Calculated properties

## Y<sub>2</sub>SnO<sub>2</sub>S<sub>2</sub> [#166]
DFT-r2SCAN results
theoretical band-gap energy: 1.94 eV

## K<sub>10</sub>Zn<sub>4</sub>Ge<sub>4</sub>S<sub>17</sub> [#119]
DFT-HSE06 results
theoretical band-gap energy: 3.17 eV
experiment: K10Zn4Ge4S17 (cubic): band gap 3.34 eV

## PdSnS4 [R-3m]
r2SCAN+rVV10 results
theoretical band-gap energy: 1.03 eV

## trigonal TaNbMoSi6 [P3_112]
DFT-r2SCAN results
theoretical band-gap energy: 0.00 eV

## InS [#62]
DD-RSH-CAM with spin-orbit coupling results
theoretical band-gap energy: 2.68 eV
experiment: InS (Pnnm): band gap 1.9 eV (single crystal, 300 K, optical measurements)

## CsScIBr3 [P21/c]
DFT-HSE06 results
theoretical band-gap energy: 4.18 eV

## K<sub>5</sub>CaGeO<sub>4</sub>(PO<sub>4</sub>) [#4]
DFT-HSE06 results
theoretical band-gap energy: 5.02 eV

## In<sub>3</sub>BO<sub>3</sub> [#176]
DFT-HSE06 results
theoretical band-gap energy: 0.00 eV